DFT results

[rev-vdW-DF2] rhombohedral BSe (space group R-3m, rhombohedral), at 4 GPa: volume = 15.0 A^3/atom
[r²SCAN] rhombohedral Sn7S2Se2Te3 (space group R-3m, rhombohedral), +1.2% isotropic strain within the (0001) plane: volume = 28.8 A^3/atom
[GGA-PBEsol] FeAl (space group Pm-3m): volume = 11.5 A^3/atom [measured: volume 12.32 Å³/atom (diffraction)]
[GGA-PBEsol] Zr2PbC (space group P63/mmc): volume = 18.2 A^3/atom
[r²SCAN] tetragonal Pt5NiPdSi2 (space group I-4m2, tetragonal), -0.5% isotropic strain within the (001) plane: volume = 15.8 A^3/atom
[N12] CsCl-type CoSi (space group Pm-3m), +1.6% uniaxial strain along [001]: volume = 10.7 A^3/atom
[GGA-PBEsol] tetragonal Ga2AlAs3 (space group I-4m2, tetragonal), +1.2% isotropic strain within the (001) plane: volume = 23.1 A^3/atom
[PET-MAD-S 1.6 (machine-learned potential)] trigonal TiRu2MoN4 (space group P-3m1, trigonal): volume = 9.8 A^3/atom
[MACE-MPA-0 (machine-learned potential)] cubic Nb7Ru (space group Im-3m, cubic): volume = 17.5 A^3/atom
[LDA] orthorhombic CoNi (space group Pmma, orthorhombic), at 5 GPa: volume = 9.9 A^3/atom
[SevenNet-l3i5+D3(BJ) (machine-learned potential)] orthorhombic LaTaO4: volume = 13.7 A^3/atom [measured: volume 13.63 Å³/atom (diffraction)]
[GGA-PBEsol] B2AsBi (space group R3m), -1% uniaxial strain along [11-20]: volume = 16.7 A^3/atom
[PET-OMat-S+D3(BJ) (machine-learned potential)] trigonal WSSe (space group P3m1, trigonal): volume = 18.7 A^3/atom
[GGA-PBEsol] tetragonal YSc2SiC (space group P4/mmm, tetragonal): volume = 18.4 A^3/atom
[GGA-PBEsol] CsCuBr2I (space group I4/mmm): volume = 31.4 A^3/atom
[PET-OMat-S (machine-learned potential)] tetragonal Sn2ZnBi2 (space group I4/mmm, tetragonal): volume = 29.9 A^3/atom
[PET-MAD-S 1.6 (machine-learned potential)] bcc Cr, -1% isotropic strain within the (001) plane: volume = 11.2 A^3/atom [measured: unstrained Cr (Im-3m): volume 11.99 Å³/atom (diffraction)]
[rev-vdW-DF2] tetragonal Na2Sc2As2O (space group I4/mmm, tetragonal): volume = 19.9 A^3/atom
[LDA] trigonal KAg2TlSe2 (space group P-3m1, trigonal): volume = 24.3 A^3/atom
[r²SCAN] trigonal Mg2Hf4CN (space group P-3m1, trigonal) (remark: doubtful): volume = 17.6 A^3/atom
[GGA-PBEsol] tetragonal K3GaF6 (space group I4/m, tetragonal): volume = 16.1 A^3/atom [measured: K3GaF6 (Fm-3m): volume 16.26 Å³/atom (diffraction)]
[rev-vdW-DF2] rhombohedral In3GaTe2Se2 (space group R3m, rhombohedral), +1.2% isotropic strain within the (0001) plane: volume = 32.0 A^3/atom
[r²SCAN] TiMo2 (space group P63/mmc): volume = 16.8 A^3/atom
[r²SCAN] orthorhombic Cd2SnS3 (space group Immm, orthorhombic): volume = 21.7 A^3/atom
[GGA-PBEsol] orthorhombic Fe7Ni (space group Pmmm, orthorhombic), -1.5% isotropic strain within the (001) plane: volume = 10.8 A^3/atom
[HSE] rhombohedral Ga3AlBSb5 (space group R3m, rhombohedral), +3% isotropic strain within the (0001) plane: volume = 28.0 A^3/atom
[MS-B86bl] orthorhombic Ca2SnO4 (space group Pbam, orthorhombic), -1.5% isotropic strain within the (010) plane: volume = 13.3 A^3/atom [measured: unstrained Ca2SnO4 (Pbam): volume 13.02 Å³/atom (diffraction)]
[HSE06+D3(BJ)] tetragonal EuRuAs (space group P4/nmm, tetragonal): volume = 19.9 A^3/atom
[TM] La2GaAl2Sb (space group P-6m2): volume = 24.6 A^3/atom
[HSE] tetragonal Hf4MnFe3 (space group P4/mmm, tetragonal), at 2 GPa: volume = 15.4 A^3/atom
[PET-MAD-S 1.6 (machine-learned potential)] rhombohedral PbTaNbV2O11 (space group R3m, rhombohedral), +1% isotropic strain within the (0001) plane: volume = 15.5 A^3/atom
[SevenNet-l3i5 (machine-learned potential)] orthorhombic Mo2W3Ni (space group Amm2, orthorhombic), at 8 GPa: volume = 14.9 A^3/atom